We ran LDA on O6Pb2TiV [P4/mmm] and found that its net magnetization is 0.07 μB per atom.
We ran r2SCAN on A-type O3Sc2 and found that its atomic volume is 11.0 Å³ per atom. When O3Sc2 (Ia-3) is measured, the volume is 11.80 Å³/atom (diffraction).
We ran MACE-MPA-0 (machine-learned potential) on MnSnO3 [R3c] (remark: not the ground state) and found that its B_0 is 170 GPa. Experimentally, MnSnO3 (perovskite structure, Pnma) has a bulk modulus of 196 GPa (powder, isothermal, zero-pressure value from 7-20 GPa data, derivative assumed 4, static compression).
When Co4MnNi3 [P-4m2] ((100) biaxial strain, ε = +0.8%) is calculated with PBEsol, the c lattice constant is 6.998 angstrom, the mass density is 9.111 g cm⁻³, the avg. NN distance r_NN is 2.438 angstrom, the smallest first-neighbour distance of cobalt is 2.423 angstrom, the maximum distance from Co to its first-shell neighbors is 2.519 angstrom and the strain perpendicular to the (100) plane is -0.962 %.